When Zr9O2N4 (P-3c1) is calculated with r2SCAN, the bulk elastic modulus is 199 GPa.
We ran HSE06 on PtSnO4 (Cmmm) and found that its V/N is 11.4 A^3/atom.
We ran r2SCAN on CuGeF6 (I4/mmm, tetragonal) and found that its V/N is 13.8 A^3/atom.
We ran r2SCAN+U on Mg4Fe3SnP16O48 (P-1, triclinic) and found that its formation energy is -2.46 eV per atom.
We ran r2SCAN+rVV10 on the NiIrCl6 (001) surface (C2, monoclinic) and found that its E_surf is 0.13 J/m2.
We ran r2SCAN on rhombohedral Al4C3 and found that its fixed-lattice temperature coefficient of the bandgap dE_g/dT around 300 K using r2SCAN phonons is -0.364 meV/K.
We ran r2SCAN on SrMg2V2O8 (I41cd, tetragonal) and found that its formation energy is -2.94 eV per atom.
When AgMg2AlTe4 (I-42m) is calculated with DD-r2SCANH with spin-orbit coupling, the calculated band gap is 2.99 eV.
We ran r2SCAN on a neutral vacant oxygen site in TiSn4O10 (P42/mnm, tetragonal) (under oxygen-rich conditions) and found that its ΔEf is 4.23 eV.
When Ca2BiF2 (I4/mmm, tetragonal) is calculated with r2SCAN, the mass density is 5.36 g cm⁻³, the E_hull (compound itself excluded from the hull) is -10 meV per atom, the atomization energy per atom is 4.58 eV per atom and the total density of states (TDOS) at EF is 0.12 per eV per atom.
We ran PBEsol on TaPt6Zn (P4/mmm, tetragonal) and found that its bulk elastic modulus is 269 GPa.
We ran r2SCAN+rVV10 on EuRh3B (Pm-3m) and found that its magnetization M is 1.11 μB per atom.
When Cs2HfO3 (Cmcm, orthorhombic) is calculated with r2SCAN, the formation energy is -2.70 eV per atom.
When neon at an interstitial site in CuGa5O8 (F-43m, cubic) is calculated with r2SCAN, the relaxation volume of one Ne interstitial is 12.8 Å³ and the M_tot(host cell + one Ne atom) − M_tot(host cell) is 0.23 μB.
We ran r2SCAN+rVV10 on Pd5GeSb (P63, hexagonal) and found that its V/N is 15.9 A^3/atom.
We ran r2SCAN on Ra16Ga16O39(O2) (P1, triclinic) (without spin polarization) and found that its V/N is 16.8 A^3/atom.
When CaTi2O5 (Pbam) is calculated with HSE06, the calculated band gap is 4.29 eV.
When the YNiAg (130) surface (Cmcm, orthorhombic) is calculated with r2SCAN, the E_ads(H) from r2SCAN is -0.807 eV, the CO adsorption energy (r2SCAN) is -2.10 eV and the difference in adsorption energy (H minus CO) at the r2SCAN level is 1.29 eV.
When Bi2Ga4O9 (Pbam, orthorhombic) is calculated with r2SCAN, the V/N is 13.0 A^3/atom. As measured, Bi2Ga4O9 (Pbam) has a volume of 12.96 Å³/atom (diffraction).
We ran r2SCAN on Zr3WN6 (Iba2, orthorhombic) and found that its formation energy is -1.40 eV per atom.
When the HfTeSe (001) surface (P21/m, monoclinic) is calculated with r2SCAN+D4, the IP is 5.06 eV.
We ran r2SCAN on the spinel Cu2GeO4 (110) surface and found that its E_surf is 1.21 J/m2.
When the NdMgCu4 (211) surface (F-43m, cubic) is calculated with r2SCAN, the E_surf is 1.37 J/m2.
When Ba8V7O22 (R-3m, rhombohedral) is calculated with r2SCAN, the formation energy is -3.04 eV per atom.